DFT results

Task: estimate the GLLB-SC result for Pb4H6Cl10Si4 [P-1].
Answer: calculated band gap 3.38 eV

Task: estimate the GGA-PBEsol result for manganese mononitride (MnN) [I4/mmm, No. 139] (biaxial ε$_∥$ = -2%, (100) plane).
Answer: c lattice constant 3.958 Å, density ρ 6.921 g/cc, mean nearest-neighbor separation 1.979 Å, shortest bond length from N to its first coordination sphere 1.979 Å, first-shell N bond distance (max.) 2.045 Å and strain component in the direction normal to (100) 1.314 %
Measurements on unstrained MnN (I4/mmm) find a = 2.994, c = 4.175 Å (synchrotron powder X-ray diffraction).

Q: What does PBEsol+SOC give for AlCoPtTi [P4$_2$22, No. 93]?
A: The density of states within about 0.4 eV of the Fermi energy is 0.919 states/eV per atom.

Q: What does GGA-PBEsol give for HfN$_7$Zr$_6$ [R-3m, No. 166] (under an applied pressure of 9 GPa)?
A: The V/N is 11.4 Å3/atom.

Task: estimate the r²SCAN result for FeMnNi$_6$ [P4/mmm, No. 123].
Answer: calculated band gap 0.00 eV

Q: What does r²SCAN give for RhRuZr$_6$ [I4/mmm, No. 139] (biaxial ε$_∥$ = -2.4%, (001) plane)?
A: The calculated band gap is 0.00 eV.

Q: What does GGA-PBEsol give for CoFe$_3$Ni$_4$ [P4/mmm, No. 123] (with the lattice vectors of Fe$_3$CoPt$_4$)?
A: The mean nearest-neighbor separation is 2.633 Å and the average distance from the Ni site to its 12 nearest neighbors is 2.659 Å.

Q: What does r²SCAN give for Cu$_2$Gd$_2$S$_5$ [P4$_2$/m, No. 84]?
A: The density of states within about 0.4 eV of the Fermi energy is 0.304 states/eV per atom, the electron spin polarization in an energy window around E$_F$ is -0.71 %, the G$_{VRH}$ is 11.72 GPa, the Young's modulus E in the Hill approximation is 33.48 GPa, the elastic stiffness constant C$_{11}$ is 109.1 GPa and the elastic stiffness constant C$_{12}$ is 63.11 GPa.